trigonal SnEuCaCl₆ (P312, No. 149)
functional: r2SCAN+rVV10
calculated Eg (direct): 0.97 eV

hexagonal Mn₃SeS₂ (P6₃/mmc, No. 194)
functional: HSE06
calculated Eg (direct): 3.06 eV

trigonal SnBa₂I₆ (P-3, No. 147)
functional: HSE06
calculated Eg (direct): 3.14 eV

tetragonal lead(II) oxide (P4/nmm, No. 129)
functional: HSE06
calculated Eg (direct): 2.97 eV
lab value: smallest direct gap 2.84 eV (300 K, optical absorption)

K4CdP2 (R-3m)
functional: HSE06
calculated Eg (direct): 1.62 eV

Cs2BrCl5 (P21/m)
functional: HSE06
calculated Eg (direct): 4.15 eV
density ρ: 2.92 g/cm^3

Cr4NbN5 (P-6m2)
functional: HSE06
calculated Eg (direct): 0.69 eV

K2Li2Be3F10 (P21212)
functional: r2SCAN+rVV10
calculated Eg (direct): 7.35 eV

CaPb4(PO4)3(OH) (P3)
functional: r²SCAN
calculated Eg (direct): 4.40 eV

orthorhombic InZn₂Si₂As₅ (C222₁, No. 20)
functional: HSE06
calculated Eg (direct): 1.71 eV

rhombohedral sodium hexachloroniobate (R3, No. 146)
functional: r2SCAN+rVV10
calculated Eg (direct): 2.61 eV

monoclinic Cs₂PoSeS (C2/m, No. 12)
functional: HSE06
calculated Eg (direct): 1.23 eV
calculated fundamental gap including spin–orbit effects: 1.53 eV